Calculated properties

Compound; Space group; System; experiment; Method; Remark; Theoretical band gap [eV]
W2MoO9; P-3m1; uniaxial strain ∥ [0001]: -1.5%; -; HSE06@PBE; -; 1.93
Fe4CoPtNi4; Pm; -; -; DFT (r2SCAN); -; 0.00
PbSiC2; P3m1; -3% biaxial strain in the (0001) plane, other dimensions held; -; GW (G₀W₀@PBEsol); -; 1.01
InBNP; P3m1; -; -; DFT-PBEsol; -; 0.00
HfTiO4; Pmmm; -; HfTiO4 (orthorhombic, Pbcn): optical gap 3.42 eV (film, as deposited, indirect allowed transition, XPS Hf:Ti 0.48:0.52, optical absorption); PBE0; -; 4.14
ordered W0.75Mo0.25SeTe; Cm; -; -; optB88-vdW; -; 0.61
vacancy-ordered double perovskite Cs2HfCl6; -; -; optical gap 5.6 eV (powder, photoluminescence excitation maximum of the intrinsic 375 nm emission); HSE06@PBE; -; 5.80
ZnScAlO4; Imma; -; -; hybrid DFT (HSE06); -; 5.17
GaIn2P2As; P3m1; -; -; hybrid DFT (HSE06); -; 1.41
ordered CuIn0.5Al0.5O2; P2/m; -; -; hybrid DFT (HSE06); -; 2.52
Mg5ZnP2BiAs; Amm2; -; -; DFT-PBEsol; doubtful: the gap is so narrow that the bands may be crossed or inverted; 0.08
CrCdTe2; R3m; -; -; DFT-PBE; -; 0.00
LiOH; P4/nmm; uniaxial strain ∥ [100]: -1.5%; -; HSE06@PBE; -; 6.17
ordered PdTe0.5Se0.5S; Pc; +3.6% axial strain along [001] at fixed cross-section; -; hybrid DFT (HSE06); -; 1.35
ordered Mg0.25Cd0.25Zn0.5O; P3m1; (0001) biaxial strain, ε = +2.25%; -; PBE0@PBE; -; 2.18
ZnIn2O4; Pnma; +1.2% uniaxial strain along [100]; -; DFT (r2SCAN); -; 1.16
Co3PtSi4; R3; [0001], [1-100] shear strain component = +1.2%; -; DFT (r2SCAN); -; 0.00
InBN2; P3m1; -; -; GW (G₀W₀@LDA); -; 1.61
Pd2Au3Cu2Si3; P2/m; +1.6% axial strain along [010] at fixed cross-section; -; DFT-PBE; -; 0.00
LaBiIn2O6; P-3m1; -2.4% biaxial strain in (0001), no Poisson relaxation; -; DFT-PBEsol; -; 1.36
rock-salt InAs; -; -; InAs (zinc blende, F-43m): band gap 0.42 eV; PBE+rVV10L; -; 0.00
ordered Sc0.25Al0.75N; P3m1; -; -; DFT (LDA); -; 2.94
Ba2NiCrO6; P4/mmm; -; -; hybrid DFT (HSE06); -; 0.00
ordered Cd0.5Zn0.5S0.2Te0.8; Cm; (100) biaxial strain, ε = -1%; -; DFT (LDA); doubtful: the gap is so narrow that the bands may be crossed or inverted; 0.13
Fe5Co3Pt2; P4/mmm; (001) biaxial strain, ε = -1%; -; DFT (LDA); -; 0.00
ordered HgS0.5Se0.5; P3m1; (0001) biaxial strain, ε = +2%; -; DFT-PBE; -; 0.00
ordered In0.75Ga0.25Te0.25Se0.75; P3m1; -; -; PBE+D3(BJ); doubtful: the gap is so narrow that the bands may be crossed or inverted; 0.12
WSSe; P-6m2; -; WSSe (P3m1): optical gap 1.9 eV (film, 1 layer, 0 K, photoluminescence); DFT-PBE; -; 0.83
CoAgRu2; P6/mmm; -; -; DFT-PBE; -; 0.00
PbSb2O6; P-31m; -; band gap 3.54 eV (powder, UV-vis diffuse reflectance); HSE06@PBE; -; 3.11
zinc-blende SnC; -; -; -; revPBE+SOC; -; 0.59
GaN; -; nanosheet; -; PBE+D3(BJ); -; 1.90